Formula & Symmetry & Case & Theory & Remark & Result & expt. \\
\hline
Hf2ZrSnO8 & C2/m & - & PBEsol & - & volume per atom 10.7 Å³ per atom & - \\
monoclinic AlNbO₄ & - & - & LDA & doubtful & average electron effective mass 1.23 m_0 & - \\
Rb5CuSe3 & P-62m & - & PBE & doubtful & directional harmonic mean hole mass ⟨1/m_h*⟩⁻¹ 2.812 m_0 & - \\
GeSi3 & P2/m & +2.4% biaxial strain in the (001) plane & GFN1-xTB (tight binding) & without LO-TO splitting & ω_max(Γ) 425 cm⁻¹ & Si0.75Ge0.25 (diamond-type random alloy, Fd-3m): highest zone-centre phonon 502 cm⁻¹ (film, 300 K, Raman scattering) \\
Pt₃Si₇ & Im3̄m & - & r2SCAN & - & electronic density of states near the Fermi level (within about 0.4 eV) 0.270 states/eV per atom & - \\
CrMoC2 & R-3m & - & r2SCAN+rVV10 & - & calculated energy band gap 0.00 eV & - \\
Mo4SSeTe6 & Pm & -1.5% uniaxial strain along [010] & rev-vdW-DF2 & - & average electron effective mass 0.53 m_0 & - \\
HfVCd & I4mm & - & PBEsol & - & volume per atom 18.0 Å³ per atom & - \\